Calculated properties

LDA predicts that a neutral Ge vacancy (site 2 of 2) in Sn5Ge2Si3 in Imm2 (30-atom cell, from the pure elements) (remark: doubtful: it includes the strain energy of another functional's geometry) has a formation energy of 2.32 eV. r2SCAN+SOC gives the (10-10) surface of NbMoSi in P-62m (17.9 Å film) a surface energy σ of 2.83 J m⁻². vdW-DF3-opt2 predicts that a substitutional Ba impurity at the Sr site (Ba_Sr) in F4 Sr1 Zn1 in C2/c (sublattice concentration 1/4) has a substitution energy E_sub of 0.39 eV. HSE predicts that the Al2 Ga2 In1 P5 (100) surface in I-4m2 (7.8 Å slab) has a calculated lowest direct band-gap energy E_dir of 2.298 eV. HISS+SOC gives a (110) film of AuBi (about 10 Å thick, with Ag for the outermost Au) a vacuum work function of 4.18 eV. r²SCAN predicts that a neutral Mo vacancy defect (Vac_Mo) (site 2 of 2) in Co1 Mo1 Rh1 Ru1 in Pm (32-atom supercell) has an electronic density of states near the Fermi level (within about 0.4 eV) of 0.772 states/eV per atom, an electron spin polarization in an energy window around EF of -12.83 %, a net spin magnetization integrated over the cell of 11.03 μ_B and a maximum atom-resolved spin moment of 1.781 μ_B. LDA gives Hf3Pt2Se10 in C2/m (remark: doubtful: it includes the strain energy of another functional's geometry) an E_f of -0.93 eV atom⁻¹. HSE predicts that Ag3 Ga4 In1 Sr2 in P-4m2 has an electronic density of states near the Fermi level (within about 0.4 eV) of 0.404 states/eV per atom. GGA-PBEsol gives the ordered AgTe1.5S0.5 (010) surface in Cc (18.1 Å slab) an average nearest-neighbor distance of 2.612 Å, a distance between the top and bottom atomic planes of the slab of 17.54 Å and a minimum atomic pair distance r_min of 2.433 Å. PBEsol+SOC gives elpasolite Cs2NaUCl6 a net magnetization of 0.26 μ_B/atom. r2SCAN+D3(BJ) predicts that a substitutional In impurity at the Si site (In_Si) in scheelite-type ZrSiO4 (sublattice concentration 1/10) has a calculated largest eigenvalue gap in the neighborhood of the Fermi level of 4.653 eV and a calculated E_gap (HOMO-LUMO) of 0.000 eV. As measured, undoped ZrSiO4 (amorphous) has a band gap of 6.0 eV. HSE predicts that a (010) slab of ordered AlP0.6As0.4 (~8 Å thick ({110} of the parent cubic lattice)) has a calculated band-gap energy of 1.93 eV. EAM (force field) predicts that the Au5 Pt4 (110) surface in I4/mmm (18.1 Å slab) has a surface energy σ of 1.25 J m⁻². PET-MAD-S 1.6 (machine-learned potential) gives La1 Lu2 N6 Y3 in C2 (remark: doubtful: the cell and its end members may not have kept one structure) an energy of mixing ΔE_mix (reference states: LaY5N6 and LaLu5N6, both in space group C2/m) of 5.606 meV atom⁻¹. MS2 predicts that the ordered AlAs0.6Sb0.4 (010) surface in Cm (8.3 Å slab) has an IP of 5.40 eV. r²SCAN gives the C2 Hf3 N2 Zr1 (11-20) surface in R3m (4.8 Å slab) an electronic density of states near the Fermi level (within about 0.2 eV) of 0.312 states/eV per atom. HSE06+D3(BJ) gives a neutral Se vacancy (site 3 of 4) in TiPt3Se8 in P-3m1 (36-atom cell) an electronic density of states near the Fermi level (within about 0.4 eV) of 0.209 states/eV per atom. PBE0 predicts that a substitutional Zr impurity at the vanadium site (Zr_V) in Ag1 F4 Na1 O4 V2 in P2/c (sublattice concentration 1/8) has a calculated E_gap (HOMO-LUMO) of 2.106 eV, a net spin magnetization integrated over the cell of 1 μ_B and a maximum atom-resolved spin moment of 0.420 μ_B. WC predicts that a substitutional Pt impurity at the Ru site (Pt_Ru) in Ga3 Mg3 Ru2 in P-62m (sublattice concentration 1/6) has an electronic density of states near the Fermi level (within about 0.4 eV) of 0.463 states/eV per atom. r²SCAN predicts that Co4 Ga1 Sc5 in P4/mmm (remark: doubtful: it includes the strain energy of another functional's geometry) has an E_f of -0.40 eV atom⁻¹. r²SCAN gives neutral antisite Al on the Cu sublattice (Al_Cu) (next to 2 Al and 10 Cu) in Al1 Cu7 in Fm-3m (32-atom cell, Cu-rich growth conditions) a formation energy of 0.41 eV. GGA-PBEsol gives the La1 Ni2 Sc1 Sn2 (10-10) surface in P-3m1 (11.5 Å slab) a calculated band-gap energy of 0.00 eV. r²SCAN predicts that Ba substituting for Rb in RbYS2 in R-3m (1 in 7) has a calculated largest eigenvalue gap in the neighborhood of the Fermi level of 2.596 eV and a calculated E_gap (HOMO-LUMO) of 0.000 eV. Experiment gives RbYS2 (R-3m) an optical gap of 4.04 eV (at room temperature, from photoluminescence excitation spectra, on an Eu-doped single crystal). r²SCAN gives the In1 Mg2 Sn1 Sr1 (100) surface in I4mm (7.0 Å slab) an electronic density of states near the Fermi level (within about 0.2 eV) of 0.454 states/eV per atom. PBEsol+DMFT gives Zn substituting for Al (11-fold site) in Fe5Al8 in I-43m (1 in 16) a largest lasting magnetic moment of any d shell in the paramagnetic regime of 1.455 μ_B and a max. instantaneous d moment of 2.122 μ_B. GGA-PBEsol predicts that a substitutional Cd impurity at the Ga site (Cd_Ga) in Ga3 O14 Sb1 Si2 Sr3 in P321 (sublattice concentration 1/6) has a calculated largest eigenvalue gap in the neighborhood of the Fermi level of 2.973 eV and a calculated E_gap (HOMO-LUMO) of 0.215 eV. PBEsol+DMFT gives a substitutional Rh impurity at the Sr site (Rh_Sr) in cubic perovskite SrFeO3 in Pm-3m (sublattice concentration 1/7) a largest lasting magnetic moment of any d shell in the paramagnetic regime of 3.984 μ_B and a max. instantaneous d moment of 4.114 μ_B. OFR2 predicts that a neutral He interstitial (He_i) in In3 Se8 Sn3 in R-3m (28-atom supercell) has an electronic density of states near the Fermi level (within about 0.4 eV) of 0.378 states/eV per atom. optPBE-vdW gives the (010) surface of Ca3PdNi in P21/m (4.2 Å film) a calculated band-gap energy of 0.00 eV. MACE-MPA-0+D3(BJ) (machine-learned potential) predicts that B-Ta2O5 in C2/c has a volume per atom of 12.1 Å³/atom. In experiments on Ta2O5 (Pmmm), the volume is 12.73 Å³/atom (diffraction). GGA-PBEsol gives Al5 Ni2 Ti4 in P2/m a bulk modulus of 125 GPa. r²SCAN predicts that Mn2Rh3Sb in P-3m1 (remark: without LO-TO splitting) has a maximum zone-center phonon frequency (no LO-TO splitting) of 228 1/cm.